crystal	space group	system	lab value	method	computed band gap [eV]
c-BP	-	-	band gap 2.0 eV (298 K)	GW (G0W0 from PBE)	1.92
AlTiCN	R3m	lattice parameters set to AlZrCN values	-	LDA (VWN)	0.28
LaPd2As2	I4/mmm	-	band gap 0 eV (ThCr2Si2 type, collapsed tetragonal, a metal, no gap)	PBEsol	0.00
hcp Tc	-	-	band gap 0 eV (a metal, no gap)	LAK	0.00